Simulation summary

compound & space group & case & method & remark & result & expt. \\
\hline
ordered Cd$_{0.75}$Zn$_{0.25}$S & Cm & -1.2% [100] uniaxial strain & GGA-PBEsol & - & orientationally averaged effective hole mass (harmonic average) 0.360 m_e; ΔE vs. the undeformed cell 0.674 meV/atom; longitudinal stress in uniaxial tension (+) or compression (−) -0.703 GPa & - \\
tungsten molybdenum rhenium sulfide (WMo2ReS8) & Cm & - & r²SCAN+D3(BJ) & - & E$_f$ -0.9 eV per atom & - \\
PbSbAsO6 & P312 & +1.2% biaxial strain in the (0001) plane & GGA-PBEsol & - & ΔE vs. the undeformed cell 3.463 meV/atom; direction-averaged in-plane stress σ$_{ip}$ (positive for tension) 3.420 GPa & - \\
Co$_2$OS & P$\bar{6}$m2 & under an applied pressure of 5 GPa & PW91 & - & ⟨v$_F$⟩ 1.969 10⁵ m/s & - \\
Zn-Pb-Bi compound Zn$_2$PbBi & Pm & - & GGA-PBEsol & - & volume per atom 23 Å^3/atom & - \\
WReS$_3$Se & - & two-dimensional (2D) nanosheet, uniaxial strain of -1.5% in the sheet plane, transverse to the shortest primitive vector & GGA-PBE & - & calculated band gap 0.0 eV & - \\
ordered In$_{0.5}$Ga$_{0.5}$Se & - & two-dimensional (2D) nanosheet & HSE06@PBE & - & calculated direct band gap 2.325 eV & - \\
SnSeS & P1 & +0.5% biaxial strain in the (001) plane & HSEsol & - & calculated band gap 1.3 eV & SnSeS (alloy, P-3m1): band gap 1.59 eV (nanostructure, diffuse reflectance) \\
CdGeSb2Se5 & P3m1 & +0.5% biaxial strain in the (0001) plane & rev-vdW-DF2 & - & a-axis lattice constant 4.081 Å; c lattice constant 15.85 Å; crystallographic density D$_x$ 5.983 g/cm3; mean NN distance 2.824 Å; shortest bond length from Cd to its first coordination sphere 2.838 Å; distance from Cd to its farthest first-shell neighbor 2.852 Å & - \\
ordered Ge$_{0.5}$Si$_{0.5}$O$_2$ & P2/c & - & GGA-PBE & - & volume per atom 9 Å^3/atom & - \\
LuPb$_2$AsSe$_6$ & P4/mmm & - & revTPSS & doubtful: it includes the strain energy of another functional's geometry & E$_f$ -0.4 eV per atom & - \\
Cd3MnO4 & Pm-3m & - & GGA-PBEsol & - & crystallographic density D$_x$ 7.564 g/cm3; mean NN distance 2.322 Å; a-axis lattice constant 4.644 Å; average of the 6 shortest interatomic distances from the Cd site 2.322 Å & - \\
titanium monoaluminide (TiAl) & P$\bar{6}$m2 & under an applied pressure of 8 GPa & SevenNet-0 (machine-learned potential) & without LO-TO splitting & highest-frequency Γ mode without LO–TO splitting 269 1/cm & - \\
hafnium tin oxide HfSnO$_4$ & Cmmm & (001) plane strained biaxially by -1% & GW (G₀W₀@PBE) & - & calculated direct band gap 4.050 eV & - \\
greenockite (cadmium(II) sulfide) & - & (0001) plane strained biaxially by -0.75% & SevenNet-0 (machine-learned potential) & - & ΔE vs. the undeformed cell 0.756 meV/atom; direction-averaged in-plane stress σ$_{ip}$ (positive for tension) -0.623 GPa & - \\
proustite (silver orthothioarsenite) & - & +1.5% [0001] uniaxial strain & DFT-LDA & - & orientationally averaged effective hole mass (harmonic average) 0.478 m_e & - \\